CsCuZrS3 (Cmcm); r2SCAN; magnetization M 0.00 Bohr magnetons per atom
Nd3InC (Pm-3m); PBEsol, harmonic; softest optical mode frequency at q = 0 in GGA-PBEsol (negative if unstable) 39 cm⁻¹; PBEsol maximum zone-center phonon frequency without the nonanalytic term 155 cm⁻¹; lowest phonon frequency at cell-doubling q-points (PBEsol, negative if imaginary) 24 cm⁻¹; most negative phonon frequency (PBEsol, 0 if no imaginary modes) 0 cm⁻¹; highest phonon frequency calculated with PBEsol 448 cm⁻¹; centroid of the PBEsol phonon density of states 144 cm⁻¹
sodium perchlorate (#62); HSE06; calculated direct band gap 7.66 eV
MgZnS2 (Pna21); r2SCAN; mean atomic volume 21.1 Å³/atom
SmZnAsO (#129); Boltzmann equation in r2SCAN; r2SCAN BTE coherent share of κ_lat at 300 K 2.00 %; r2SCAN Boltzmann-transport lattice thermal conductivity anisotropy (highest/lowest direction) at 300 K 2.66; lowest principal lattice thermal conductivity at 300 K from the phonon Boltzmann equation with r2SCAN force constants 2.90 W/mK; mean fractional phonon linewidth at T = 300 K from r²SCAN Boltzmann transport calculations 1.90 %; mean κ_lat at T = 300 K obtained by solving the phonon Boltzmann equation with r2SCAN force constants 6.12 W/mK; direction-averaged κ_L (r2SCAN, 300 K, 20 nm grains) 2.91 W/mK
Fe6Ga2Al (#12); r2SCAN; ρ_0λ 13.5 10⁻¹⁶ Ω m²; resistivity × electron MFP, best axis 11.4 10⁻¹⁶ Ω m²; resistivity–mean free path product along the least favorable axis 19.0 10⁻¹⁶ Ω m²; signed spin polarisation of the current (majority +, minority −) 75 %
LiCuGa2Te4 (#82); r2SCAN+rVV10; BTE-calculated LTC along the a axis at 300 K using r2SCAN 7.69 W/mK; BTE-calculated b-direction phonon thermal conductivity κ_ph at 300 K in r2SCAN 7.69 W/mK; r2SCAN BTE lattice thermal conductivity along c at 300 K 7.90 W/mK; cutoff MFP giving half of the total lattice thermal conductivity at 300 K by the BTE with the r2SCAN meta-GGA 177.7 nm; isotropic average of the lattice thermal conductivity tensor at 300 K without isotopic disorder (phonon Boltzmann equation, r2SCAN meta-GGA) 7.92 W/mK; relative weight of four-phonon processes in the scattering of heat-conducting phonons at 300 K (r2SCAN Boltzmann transport) 17.0 %
Ir3Se8 (#148); r2SCAN; width of the hyperbolic energy window 0.10 eV; chroma √(a*² + b*²) 1; CIE L* 72; a* 0.00; colour coordinate b* -1; minimum plasma energy over polarizations 1.38 eV
CrVO4-type iron vanadate; r2SCAN; bulk elastic modulus 100 GPa; vs measured: FeVO4 (P2/c): bulk modulus 174 GPa (high-pressure powder XRD)
Ba2Mn2Bi2O (#194), (0001)-oriented surface; r2SCAN; specific surface energy 0.74 J m⁻²
Tb3Co2Ge4 (C2/m); r2SCAN; mean atomic volume 18.9 Å³/atom
BaBiBS4 (#12); r2SCAN; magnetization M 0.00 Bohr magnetons per atom
lithium borocarbide (#194), element: C, hole: whole; r2SCAN, with a whole hole; position of the first maximum in the first derivative of the full-core-hole C K-edge XAS spectrum 283.3 eV; photon energy of the first C K-edge NEXAFS peak (FCH) 284.1 eV; σ_abs at the first C K-edge XAS peak (FCH) 0.974 Mb; position of the most intense feature in the carbon K-edge spectrum calculated with a full 1s hole 290.5 eV
FeCo8 (I4/mmm); r2SCAN; maximum local magnetic moment 2.93 Bohr magnetons; magnetization 2.07 T; magnitude of the spin polarisation of the Fermi-level density of states 59 %; energetic preference for ferromagnetism over the lowest-lying alternative ordering 175 meV per magnetic atom
hafnium monosulfide (#225); r2SCAN; bulk elastic modulus 156 GPa
Sc6MgNi2 (Immm), (101) surface, no spin; r2SCAN; specific surface energy 1.29 J m⁻²